hybrid DFT (HSE06) run on InB3P2Sb2 [P-4m2, no. 115] finished: single-crystal elastic constant C33 = 209.3 GPa, single-crystal elastic constant C44 = 89.46 GPa, Poisson's ratio (Voigt–Reuss–Hill average) = 0.203, empirically estimated Vickers hardness = 11.76 GPa, vL (polycrystal) = 6.302 km/s, polycrystalline transverse sound velocity = 3.848 km/s
DFT (r2SCAN) run on Ca2YGa3 [P4/mmm] finished: density of states N(E) averaged over approximately EF ± 0.2 eV = 0.403 states/eV per atom, orientationally averaged unscreened plasma frequency = 4.854 eV, intraband plasma energy for polarisation parallel to the basal plane = 5.227 eV, bulk resistivity × MFP, directional mean = 16.37 10⁻¹⁶ Ω m², basal-plane ρλ = 14.24 10⁻¹⁶ Ω m², c-axis resistivity–mean free path product = 23.34 10⁻¹⁶ Ω m²
HSE12s run on Si [C2/m, no. 12] finished: calculated minimum direct band gap = 1.062 eV [expt.: Si (Fd-3m): smallest direct gap 3.29 eV (at 300 K, by electroreflectance, on a single crystal)]
hybrid DFT (HSE06) run on intermetallic CrNi2Ag [P4/mmm, no. 123], under an applied pressure of 5 GPa (remark: without LO-TO splitting) finished: highest Γ-point phonon frequency = 307 cm-1
DFT (r2SCAN) run on In2Ge2O7 [Fd-3m] finished: largest normal-mode wavenumber at the simulation cell's Brillouin-zone center = 817.7 cm-1
PET-MAD-S 1.6 (machine-learned potential) run on scandium zinc silicide Sc4Zn3Si [R-3m, no. 166] finished: volume = 18 Å³ per atom
hybrid DFT (HSE06) run on CoNi3 [C2/m] (remark: doubtful: the cell isn't fully relaxed) finished: volume = 11 Å³ per atom
DFT (r2SCAN) run on KHg2BSe2S2 [Pmn2_1, no. 31] finished: B0 = 41 GPa
MS-PBEl run on intermetallic Zr2Hf3Ir [R-3m, no. 166] finished: density of states N(E) averaged over approximately EF ± 0.2 eV = 0.975 states/eV per atom
PET-OMAD-S (machine-learned potential) run on barium aluminum oxide Ba2Al2O5 [C2/m, no. 12] (remark: without LO-TO splitting) finished: highest Γ-point phonon frequency = 710 cm-1
DFT (r2SCAN) run on titanium niobium cobalt silicide TiNbCoSi2 [I-4m2, no. 119], under an applied pressure of 2.5 GPa (remark: without LO-TO splitting) finished: highest Γ-point phonon frequency = 561 cm-1
TASK run on Al5P3BiSb [R3m, no. 160], [1-100], [0001] shear strain component = +1.8% finished: calculated Eg = 0.3 eV
DFT (r2SCAN) run on gallium oxide Ga2O3 [P6_3/mmc, no. 194] finished: lowest optical phonon frequency at Γ (imaginary shown as negative) = 94.77 cm-1, mean phonon thermal conductivity κph at a temperature of 300 K = 6.403 W/m·K, lattice thermal conductivity perpendicular to the c axis at 300 K = 6.270 W/m·K, c-axis lattice thermal conductivity at 300 K = 6.668 W/m·K, average κL at 300 K (isotopically pure) = 6.431 W/m·K [expt.: Ga2O3 (β, C2/m): thermal conductivity 21 W/(m K)]
DFT-PBEsol run on intermetallic TiMoRuPt [Pmmm, no. 47] finished: volume = 15 Å³ per atom
optB88-vdW run on tin carbide SnC [R3m, no. 160] finished: calculated minimum direct band gap = 1.017 eV
PET-OMAD-S+D3(BJ) (machine-learned potential) run on gamma-CsSnBr3 finished: volume = 33 Å³ per atom
DFT (r2SCAN) run on Ti4MgCd [Cmmm] finished: largest normal-mode wavenumber at the simulation cell's Brillouin-zone center = 310.0 cm-1, ΔH_mix relative to Ti2Mg (I4/mmm) and Ti2Cd (I4/mmm) = -27.11 meV/atom
hybrid DFT (HSE06) run on indium gallium nitride In2Ga3N5 [R3m, no. 160] finished: volume = 13 Å³ per atom
DFT-PBEsol run on calcium ruthenium nitride Ca2RuN2 [I4/mmm, no. 139] (remark: doubtful) finished: density of states N(E) averaged over approximately EF ± 0.2 eV = 0.607 states/eV per atom
HISS run on SrCu2SiS4 [I-42m, no. 121] finished: B0 = 62 GPa
DFT-PBEsol run on hafnium aluminum carbide Hf2AlC [R-3m, no. 166] finished: ΔHf = -0.7 eV per atom
hybrid DFT (HSE06) run on calcite CaCO3 [R-3c, no. 167] finished: calculated minimum direct band gap = 7.266 eV
BLYP run on Ta2Zr2Ru [I4/mmm] finished: density of states N(E) averaged over approximately EF ± 0.2 eV = 1.159 states/eV per atom
DFT (LDA) run on Ga8P3As4Sb [Pm, no. 6] (remark: doubtful: it includes the strain energy of another functional's geometry) finished: ΔHf = -0.3 eV per atom